{"compound": "Y₂ScGaN", "space_group": "No. 123", "method": "r2SCAN meta-GGA", "unit cell dimension a [Å]": 4.734, "c-axis lattice parameter [Å]": 4.408, "ρ [g cm⁻³]": 5.152, "⟨dNN⟩ [Å]": 2.475}
{"compound": "Zr₃SSe₅", "space_group": "No. 156", "system": "(0001) in-plane biaxial strain of +2%", "method": "r2SCAN+D3(BJ)", "unit cell dimension a [Å]": 3.844, "c-axis lattice parameter [Å]": 18.18, "ρ [g cm⁻³]": 5.002, "⟨dNN⟩ [Å]": 2.677, "smallest first-neighbour distance of zirconium [Å]": 2.586, "maximum first-shell bond length around zirconium [Å]": 2.717}
{"compound": "Cs₂NiO₂", "space_group": "No. 139", "method": "HSE06 hybrid DFT", "unit cell dimension a [Å]": 4.444, "c-axis lattice parameter [Å]": 13.63, "ρ [g cm⁻³]": 4.399, "⟨dNN⟩ [Å]": 2.232, "mean nearest-neighbour (NN) distance of cesium for a coordination number of 5 [Å]": 3.143, "expt.": "a = 4.407, c = 13.561 Å (298 K, powder X-ray diffraction)"}
{"compound": "I₂Br", "space_group": "No. 1", "method": "r2SCAN+D3(BJ)", "unit cell dimension a [Å]": 4.559, "lattice parameter b [Å]": 5.843, "c-axis lattice parameter [Å]": 9.670, "ρ [g cm⁻³]": 4.409, "⟨dNN⟩ [Å]": 2.718, "average Br nearest-neighbor distance [Å]": 2.649}
{"compound": "TaWS₂Se₂", "space_group": "No. 156", "method": "r2SCAN+D3(BJ)", "unit cell dimension a [Å]": 3.308, "c-axis lattice parameter [Å]": 12.65, "ρ [g cm⁻³]": 8.128, "⟨dNN⟩ [Å]": 2.476, "smallest first-neighbour distance of selenium [Å]": 2.538, "maximum first-shell bond length around selenium [Å]": 2.575}
{"compound": "trirutile magnesium ditantalate", "method": "r2SCAN meta-GGA", "unit cell dimension a [Å]": 4.724, "c-axis lattice parameter [Å]": 9.191, "ρ [g cm⁻³]": 7.807, "⟨dNN⟩ [Å]": 1.990, "smallest first-neighbour distance of oxygen [Å]": 1.974, "maximum first-shell bond length around oxygen [Å]": 2.105, "expt.": "a = 4.714, c = 9.204 Å (300 K, powder X-ray diffraction)"}
{"compound": "K₂CdZnP₂", "space_group": "No. 187", "method": "HSE06 hybrid DFT", "unit cell dimension a [Å]": 4.264, "c-axis lattice parameter [Å]": 10.15, "ρ [g cm⁻³]": 3.304, "⟨dNN⟩ [Å]": 2.813}
{"compound": "Nb₂PtAu", "space_group": "No. 65", "method": "r2SCAN meta-GGA", "unit cell dimension a [Å]": 5.647, "lattice parameter b [Å]": 8.357, "c-axis lattice parameter [Å]": 2.832, "ρ [g cm⁻³]": 14.36, "⟨dNN⟩ [Å]": 2.824}
{"compound": "RbK₂TeH", "space_group": "No. 123", "method": "HSE06 hybrid DFT", "unit cell dimension a [Å]": 5.425, "c-axis lattice parameter [Å]": 5.530, "ρ [g cm⁻³]": 2.982, "⟨dNN⟩ [Å]": 2.948}
{"compound": "half-Heusler ScPtSb", "space_group": "No. 216", "method": "r2SCAN meta-GGA", "unit cell dimension a [Å]": 6.357, "ρ [g cm⁻³]": 9.357, "⟨dNN⟩ [Å]": 2.752, "expt.": "a = 6.312 Å (powder)"}
{"compound": "RbBeAs", "space_group": "P-6m2", "method": "r2SCAN meta-GGA", "unit cell dimension a [Å]": 3.899, "c-axis lattice parameter [Å]": 5.569, "ρ [g cm⁻³]": 3.837, "⟨dNN⟩ [Å]": 2.694}
{"compound": "Al₆P₃AsSb₂", "space_group": "No. 156", "system": "uniaxially strained by -0.5% along [0001]", "method": "r2SCAN meta-GGA", "unit cell dimension a [Å]": 4.049, "c-axis lattice parameter [Å]": 19.96, "ρ [g cm⁻³]": 3.359, "⟨dNN⟩ [Å]": 2.445, "smallest first-neighbour distance of antimony [Å]": 2.569, "maximum first-shell bond length around antimony [Å]": 2.656}
{"compound": "In₃AlPAs₃", "space_group": "No. 25", "system": "at 1 GPa", "method": "HSE06 hybrid DFT", "unit cell dimension a [Å]": 4.175, "lattice parameter b [Å]": 4.189, "c-axis lattice parameter [Å]": 11.83, "ρ [g cm⁻³]": 5.035, "⟨dNN⟩ [Å]": 2.539, "smallest first-neighbour distance of phosphorus [Å]": 2.421}
{"compound": "SrMg₂InSn", "space_group": "No. 107", "method": "r2SCAN meta-GGA", "unit cell dimension a [Å]": 4.708, "c-axis lattice parameter [Å]": 12.60, "ρ [g cm⁻³]": 4.395, "⟨dNN⟩ [Å]": 3.023, "smallest first-neighbour distance of magnesium [Å]": 2.918, "maximum first-shell bond length around magnesium [Å]": 2.927}
{"compound": "BeCd2O3", "space_group": "Imm2", "method": "HSE06 hybrid DFT", "unit cell dimension a [Å]": 3.169, "lattice parameter b [Å]": 9.842, "c-axis lattice parameter [Å]": 4.759, "ρ [g cm⁻³]": 6.306, "⟨dNN⟩ [Å]": 1.837, "smallest first-neighbour distance of oxygen [Å]": 1.615}
{"compound": "Sr₄ZrPb₃O₁₂", "space_group": "No. 2", "system": "(010) in-plane biaxial strain of -1.6%", "method": "r2SCAN meta-GGA", "unit cell dimension a [Å]": 5.757, "lattice parameter b [Å]": 6.039, "c-axis lattice parameter [Å]": 8.184, "ρ [g cm⁻³]": 7.326, "⟨dNN⟩ [Å]": 2.193, "smallest first-neighbour distance of strontium [Å]": 2.459}
{"compound": "Ga₃P₂As", "space_group": "No. 119", "system": "(001) in-plane biaxial strain of -1%", "method": "r2SCAN meta-GGA", "unit cell dimension a [Å]": 3.866, "c-axis lattice parameter [Å]": 16.69, "ρ [g cm⁻³]": 4.607, "⟨dNN⟩ [Å]": 2.372, "smallest first-neighbour distance of arsenic [Å]": 2.420, "maximum first-shell bond length around arsenic [Å]": 2.420}
{"compound": "ZnAl₂O₄ (zinc aluminate)", "space_group": "No. 63", "method": "HSE06 hybrid DFT", "unit cell dimension a [Å]": 2.778, "lattice parameter b [Å]": 9.181, "c-axis lattice parameter [Å]": 9.469, "ρ [g cm⁻³]": 5.043, "⟨dNN⟩ [Å]": 1.904, "expt.": "ZnAl2O4 (gahnite, Fd-3m): density = 4.62 g/cm³ (298 K, specific gravity)"}
{"compound": "BaMg3", "space_group": "Pmmm", "method": "DFT (PBEsol)", "unit cell dimension a [Å]": 3.632, "lattice parameter b [Å]": 3.716, "c-axis lattice parameter [Å]": 8.770, "ρ [g cm⁻³]": 2.950, "⟨dNN⟩ [Å]": 3.251}
{"compound": "Ti2Nb2CN3", "space_group": "Imm2", "method": "r2SCAN meta-GGA", "unit cell dimension a [Å]": 4.342, "lattice parameter b [Å]": 4.354, "c-axis lattice parameter [Å]": 8.706, "ρ [g cm⁻³]": 6.772, "⟨dNN⟩ [Å]": 2.130}
{"compound": "LaSc5O9", "space_group": "Cm", "system": "-1.6% uniaxial strain along [010]", "method": "r2SCAN meta-GGA", "unit cell dimension a [Å]": 13.88, "lattice parameter b [Å]": 3.210, "c-axis lattice parameter [Å]": 8.194, "ρ [g cm⁻³]": 4.710, "⟨dNN⟩ [Å]": 2.095, "smallest first-neighbour distance of lanthanum [Å]": 2.275}
{"compound": "HfTiV₂Ge₂", "space_group": "No. 107", "method": "r2SCAN meta-GGA", "unit cell dimension a [Å]": 3.655, "c-axis lattice parameter [Å]": 14.15, "ρ [g cm⁻³]": 8.318, "⟨dNN⟩ [Å]": 2.617, "mean nearest-neighbour (NN) distance of titanium for a coordination number of 5 [Å]": 2.676}
{"compound": "TaNbGe", "space_group": "No. 69", "system": "uniaxially strained by +2% along [001]", "method": "r2SCAN meta-GGA", "unit cell dimension a [Å]": 5.229, "lattice parameter b [Å]": 8.732, "c-axis lattice parameter [Å]": 8.949, "ρ [g cm⁻³]": 11.27, "⟨dNN⟩ [Å]": 2.662, "smallest first-neighbour distance of tantalum [Å]": 2.670}
{"compound": "NdNi4Ag", "space_group": "F-43m", "method": "DFT (PBEsol)", "remark": "doubtful", "unit cell dimension a [Å]": 6.917}
{"compound": "NiSnO₃ (nickel(II) stannate)", "space_group": "No. 148", "system": "uniaxially strained by -0.75% along [112̄0]", "method": "HSE06 hybrid DFT", "unit cell dimension a [Å]": 5.247, "c-axis lattice parameter [Å]": 14.01, "ρ [g cm⁻³]": 6.760, "⟨dNN⟩ [Å]": 2.028, "smallest first-neighbour distance of nickel [Å]": 2.055, "maximum first-shell bond length around nickel [Å]": 2.150}
{"compound": "TaRuCo", "space_group": "No. 194", "system": "uniaxially strained by +3% along [0001]", "method": "r2SCAN meta-GGA", "unit cell dimension a [Å]": 4.194, "c-axis lattice parameter [Å]": 5.442, "ρ [g cm⁻³]": 13.66, "⟨dNN⟩ [Å]": 2.521, "smallest first-neighbour distance of cobalt [Å]": 2.421, "maximum first-shell bond length around cobalt [Å]": 2.777}
{"compound": "3R-molybdenum(IV) selenide", "method": "r2SCAN+D3(BJ)", "unit cell dimension a [Å]": 3.304, "c-axis lattice parameter [Å]": 19.48, "ρ [g cm⁻³]": 6.869, "⟨dNN⟩ [Å]": 2.525, "expt.": "a = 3.292, c = 19.392 Å (3R); MoSe2 (hexagonal, P63/mmc): density = 6.9 g/cm³ (298 K)"}
{"compound": "SnGe5S2Te4", "space_group": "Cm", "system": "+2% uniaxial strain along [100]", "method": "r2SCAN meta-GGA", "unit cell dimension a [Å]": 19.32, "lattice parameter b [Å]": 4.100, "c-axis lattice parameter [Å]": 8.800, "ρ [g cm⁻³]": 5.363, "⟨dNN⟩ [Å]": 2.683, "smallest first-neighbour distance of tellurium [Å]": 2.760}
{"compound": "BaMg₂N₂", "space_group": "No. 164", "method": "r2SCAN meta-GGA", "unit cell dimension a [Å]": 3.674, "c-axis lattice parameter [Å]": 6.699, "ρ [g cm⁻³]": 4.538, "⟨dNN⟩ [Å]": 2.334, "smallest first-neighbour distance of magnesium [Å]": 2.193, "maximum first-shell bond length around magnesium [Å]": 2.196}
{"compound": "SnGeBi₂Te₅", "space_group": "No. 160", "method": "r2SCAN+rVV10", "unit cell dimension a [Å]": 4.324, "c-axis lattice parameter [Å]": 54.96, "ρ [g cm⁻³]": 6.982, "⟨dNN⟩ [Å]": 3.004}
{"compound": "CsCdTlCl₆", "space_group": "No. 149", "system": "(0001) in-plane biaxial strain of -1.5%", "method": "r2SCAN meta-GGA", "unit cell dimension a [Å]": 6.703, "c-axis lattice parameter [Å]": 7.996, "ρ [g cm⁻³]": 3.536, "⟨dNN⟩ [Å]": 2.708, "smallest first-neighbour distance of cesium [Å]": 3.484, "maximum first-shell bond length around cesium [Å]": 3.484}
{"compound": "Sn₂ZrS₃Te₃", "space_group": "No. 156", "method": "r2SCAN+rVV10", "unit cell dimension a [Å]": 3.861, "c-axis lattice parameter [Å]": 19.14, "ρ [g cm⁻³]": 5.428, "⟨dNN⟩ [Å]": 2.736}